Computed values

## Y3Sc3In2N8 (P2/m)
GGA-PBEsol results
hole mass (harmonic mean over directions): 0.400 m_e

## kyanite (Al2SiO5), uniaxial [010] strain of -1.5%
G0W0+BSE results
refractive index at 589 nm with excitons: 1.694
experimental value: unstrained Al2SiO5 (kyanite, triclinic, P-1): refractive index = 1.722 (at 589 nm, single value for biaxial crystal)

## 2H delafossite CuGaO2, uniaxial [0001] strain of -1%
MACE-MPA-0 (machine-learned potential) results
energy relative to the unstrained cell: 1.237 meV/atom
uniaxial stress, positive in tension: -3.450 GPa

## C10H12N2 (Cc), at 0.5 GPa
SCAN+rVV10 results
volume: 8.1 Å³ per atom
experimental value: C10H12N2 (Cc) at ambient pressure: volume = 8.86 Å³/atom (100 K, diffraction)

## tetradymite-type Sb2SeTe2 (R-3m), +3.6% shear strain between [1-100] and [0001]
HSE06+D3 results
mean distance to the nearest neighbour: 2.963 Å
shortest distance from Se to its first shell of neighbours: 2.988 Å
longest distance from Se to its first shell of neighbours: 2.996 Å

## BaBi2Al2O7 (R32), uniaxial [0001] strain of -2%
HSE06 results
mean transverse strain: 0.341 %

## TiNb2Mo4 (R3m)
HSE06 results
density of states within about 0.2 eV of the Fermi level: 0.867 states/eV per atom

## Sn4CdSe2Te3 (R3m)
MACE-MPA-0 (machine-learned potential) results
energy of formation: -0.36 eV per atom

## Ga6N3As2Sb (Cm)
PET-MAD-S 1.6 (machine-learned potential) results
volume: 17.2 Å³ per atom

## MgLa2Cu3Al4 (P-4m2)
LDA results
remark: doubtful
density of states within about 0.2 eV of the Fermi level: 0.728 states/eV per atom

## W2HfS5Te (P3m1)
r²SCAN+D3(BJ) results
energy of formation: -0.98 eV per atom

## rock-salt RbF, uniaxial [001] strain of +2%
GGA-PBEsol results
calculated band gap: 5.54 eV
experimental value: unstrained RbF (Fm-3m): band gap = 10.0 eV (approximate value)